Computed values

Measurements on RhSb3 (Im-3) find a volume of 24.59 Å³/atom (diffraction). r2SCAN predicts that RhSb3 (Im-3) has a cell volume per atom of 25.2 A^3/atom.

HSE06 predicts that NbO2Cl (Ama2) has a calculated minimum direct band gap of 3.84 eV.

When SiP (Cmc21) is measured, the density is 2.4 g/cm³ (powder). r2SCAN+rVV10 gives o-SiP a calculated density of 2.36 g/cm3, a decomposition energy ΔEd (compound minus competing phases) of -43 meV atom⁻¹ and a cohesion energy of 4.35 eV per atom.

HSE06 gives Sr₃As₁₁P₃ (No. 4) a calculated electronic band gap of 1.79 eV.

PBEsol gives ZrVSi (P4/nmm) a phonon contribution to the resistivity at T = 300 K along the best-conducting axis of 17.13 micro-ohm cm, a ratio of the resistivity along the least conductive direction to that along the most conductive of 1.84, a phonon-limited electrical resistivity at 77 K from the Ziman formula of 1.98 micro-ohm cm, a relative temperature coefficient of the electron-phonon resistivity, d(ln ρ)/dT, at 300 K of 0.40 % per K, an electron mean free time in the Drude model at 300 K of 18.5 fs and a PBEsol plasma energy of 3.62 eV.

r2SCAN+rVV10 predicts that Ta₂BS₂ (No. 166) has a majority-minus-minority spin polarisation of the current of 0.0 %, a vF (rms) of 6.79 10⁵ m/s, a lowest intraband plasma frequency over all polarization directions of 1.67 eV, a resistivity–mean free path product of 18.1 10⁻¹⁶ Ω m², a minimum ρλ over the transport axes of 12.8 10⁻¹⁶ Ω m² and a ρ0λ along the worst transport axis of 114.2 10⁻¹⁶ Ω m².

r2SCAN+rVV10 predicts that SrSc2Te4 (P2/c) has a cell volume per atom of 33.4 A^3/atom.

r2SCAN gives YMo₂Si₂C (No. 123) a hyperbolic window width ΔE of 0.00 eV, a chroma C* of 11, a L* value of 79, a colour coordinate a* of -2, a CIELAB b* of 10 and a lowest principal plasma energy of 3.89 eV.

r2SCAN+rVV10 gives AcGaO₃ (No. 8) an ε(0) of 14.1.

r2SCAN+D4 gives ordered Si₃I₀.₅Br₀.₅ (No. 10) a ΔHf of -0.16 eV per atom.

r2SCAN gives NaBaLuF₆ (No. 82) a cell volume per atom of 17.8 A^3/atom.

phonons alone in r2SCAN, at 300 K gives CuZn3 (P63/mmc) an electron MFP at 300 K from r²SCAN of 23.2 nm.

r2SCAN, from the Fermi surface predicts that ordered Li₃Ge₀.₅Si₀.₅ (No. 74) has an average plasma frequency of 3.34 eV.

Measurements on NiSO4 (Cmcm) find a density of 4.01 g/cm³ (orthorhombic (I), X-ray density, X-ray diffraction). r2SCAN+rVV10 gives NiSO4 (Cmcm) a calculated density of 4.10 g/cm3 and a cohesion energy of 4.69 eV per atom.

r2SCAN gives WMoSe4 (Pmma) a calculated density of 7.58 g/cm3, a decomposition energy ΔEd (compound minus competing phases) of -2 meV atom⁻¹ and a cohesion energy of 4.63 eV per atom.

Experiment gives Rb3Ta2AsS11 (Cc) an optical gap of 2.21 eV (powder, electronic absorption spectroscopy). r2SCAN+rVV10 predicts that Rb₃Ta₂AsS₁₁ (No. 9) has a calculated electronic band gap of 2.11 eV.

a calculation of effective masses (r2SCAN on HSE06's structure, without spin-orbit coupling) gives NaZnP (No. 62) a minimum eigenvalue of the hole effective-mass tensor of 0.58 m₀, a hole effective mass in the heaviest direction of 1.00 m₀, an energy separation between the highest and second-highest valence bands at the VBM k-point of 0.04 eV, a minimum energy separation to the next conduction band for states near the CBM of 0.00 eV, a minimum splitting between the top two valence bands near the VBM of 0.00 eV and a r2SCAN mean effective mass m* of the heavier carrier type of 0.80 m₀.

HSE06 predicts that SrAlGeH (No. 156) has a calculated minimum direct band gap of 1.80 eV, a calculated density of 4.03 g/cm3 and a decomposition energy ΔEd (compound minus competing phases) of -61 meV atom⁻¹.

r2SCAN+D4 predicts that PtHf2Se6 (P-3m1) has a calculated electronic band gap of 0.57 eV.

a fit to the RPA's screening (on r2SCAN's bands) predicts that KSmTe2 (R-3m) has a range-separation parameter of the model dielectric function of 1.14 Å⁻¹.

DD-r2SCANH with spin-orbit coupling predicts that SnAsBr (No. 164) has a DD-r²SCANH direct–fundamental gap difference Eg,dir − Eg of 0.00 eV.

HSE06 gives LiClO2 (C2/m) a calculated minimum direct band gap of 4.80 eV.

r2SCAN+rVV10 predicts that Y3Sn5Bi2 (Cmmm) has a hyperbolic window width ΔE of 0.00 eV, a chroma C* of 1, a L* value of 84, a colour coordinate a* of 1, a CIELAB b* of 0.00 and a lowest principal plasma energy of 2.76 eV.

r2SCAN gives ordered Ba₀.₇₅Sr₀.₂₅O (No. 194) a ΔHf of -2.75 eV per atom.

r2SCAN predicts that Li₅N₂H (No. 44) has a cell volume per atom of 10.8 A^3/atom.

As measured, Na3ScF6 (P21/c) has a volume of 13.20 Å³/atom (diffraction). r2SCAN gives monoclinic Na₃ScF₆ a cell volume per atom of 12.9 A^3/atom.

As measured, NbS2 (P63/mmc) has a density of 4.41 g/cm³ (hexagonal). PBEsol gives 2H-NbS2 (P63/mmc) a calculated density of 4.70 g/cm3 and a DOS at the Fermi level of 0.88 per eV per atom.

HSE06 gives Bi2TeO4Br2 (I4/mmm) a calculated electronic band gap of 2.21 eV.

isotropic Eliashberg theory in PBEsol gives ThBC (No. 12) a Tc (isotropic Migdal–Eliashberg) of 4.2 K.

r2SCAN, of the electrons alone, at long wavelengths gives ordered PtSe₀.₅S₁.₅ (No. 166) a birefringence δ of 1.189 and an index of refraction (n) of 3.476.

r2SCAN+rVV10 gives La₄Zn₃As₈ (No. 111) (wavelength: 633, thickness: 10) a chroma C* of 5, an integrated solar absorptance A_sol of an optically flat surface of 54 %, a luminous transmittance in daylight (10 nm film) of 42 %, a hyperbolic window width ΔE of 0.73 eV and an absolute reflectance anisotropy between polarizations at 633 nm of 11 points.

r2SCAN gives Mn3Pd3Ge2As (P-62m) a calculated density of 8.34 g/cm3, a decomposition energy ΔEd (compound minus competing phases) of 62 meV atom⁻¹, a cohesion energy of 4.01 eV per atom and a DOS at the Fermi level of 0.43 per eV per atom.